According to PBEsol, Al4N3As [R3m] has a computed band gap of 0.0 eV.
According to AM05, indium phosphide (biaxially strained by +1.5% in the (001) plane) has a computed band gap of 0.5 eV. In experiments on unstrained InP (F-43m), the band gap is 1.3 eV (300 K).
At the PBEsol level, KTlO2 [R-3m] shows a computed band gap of 0.9 eV.
According to GW (G0W0@PBE), rhombohedral barium titanate has a computed band gap of 3.8 eV. When BaTiO3 (tetragonal, P4mm) is measured, the band gap is 3.2 eV (approximate).
At the PW91 level, antifluorite sodium sulfide [Fm-3m, no. 225] (biaxially strained by -3% in the (110) plane) shows a computed band gap of 2.5 eV.
At the GW (G0W0@PBE) level, InAlP2 [P-4m2] (on the lattice of GaAlP2) shows a computed band gap of 2.1 eV. As measured, Al0.5In0.5P (alloy, F-43m) has a smallest direct gap of 2.69 eV (film, 5 K).
At the PBE+SOC level, rock-salt scandium antimonide (pressure: 1.5 GPa) shows a computed band gap of 0.0 eV.
At the GW (G0W0@PBE) level, half-Heusler ScNiSb (pressure: 7.5 GPa) shows a computed band gap of 0.7 eV. When ScNiSb (F-43m) at ambient pressure is measured, the band gap is 0.38 eV (Arrhenius fit of resistivity).
According to rev-vdW-DF2, B2 titanium aluminide [Pm-3m, no. 221] has a computed band gap of 0.0 eV. When TiAl (phase not stated) is measured, the band gap is 0 eV (metallic, no gap).
According to GFN1-xTB (tight binding), cubic BAs [F-43m] (+2.25% biaxial strain in the (001) plane) has a computed band gap of 0.9 eV. Measurements on unstrained BAs (cubic, F-43m) find a band gap of 1.81 eV.
At the HSE06@PBE level, tetragonal yttrium gallium nitride (YGaN2) [P-4m2, no. 115] shows a computed band gap of 1.6 eV.
At the LDA level, B20 PtAl [P213, no. 198] shows a computed band gap of 0.0 eV. Experimentally, it has a band gap of 0 eV (cubic chiral B20 (FeSi type), metallic, no gap).
At the PBEsol level, Na2Zn [I4/mcm] shows a computed band gap of 0.0 eV.
According to HSE06, zinc-blende cadmium sulfide has a computed band gap of 1.9 eV. Experimentally, it has a band gap of 2.42 eV (sphalerite, 298 K).
At the GW (G0W0@PBEsol) level, marcasite-type iron diphosphide shows a computed band gap of 0.5 eV. As measured, it has a band gap of 0.4 eV (C18).
According to HSE06, gallium arsenide (pressure: 3 GPa) has a computed band gap of 1.8 eV. Measurements on GaAs (cubic, F-43m) at ambient pressure find a band gap of 1.4 eV (298 K).